Computed values

When SnSe (Fm-3m) is measured, the volume is 27.27 Å³/atom (diffraction). r2SCAN+rVV10+SOC predicts that tin(II) selenide (space group P6_3mc) has a volume of 28.7 Å³ per atom.

DFT (PBEsol) predicts that ordered InP0.25As0.75 (space group P3m1) has a formation energy of -0.19 eV per atom.